We ran GFN1-xTB (tight binding) on beta-silver(I) iodide (remark: without LO-TO splitting) and found that its highest phonon wavenumber at q = 0 (without LO–TO splitting) is 144 cm⁻¹. In experiments on AgI (P63mc), the highest zone-centre phonon is 112 cm⁻¹ (nanostructure, Raman scattering).

When Sn2SeTe in Amm2 (+3% equibiaxial strain in (001)) is calculated with rev-vdW-DF2, the lattice parameter a is 4.579 Å, the cell parameter along the b axis is 4.525 Å, the unit-cell parameter c is 12.02 Å, the mass density is 5.919 g/cm3, the average nearest-neighbor distance ⟨dNN⟩ is 2.819 Å and the min. Te–1NN distance is 2.928 Å.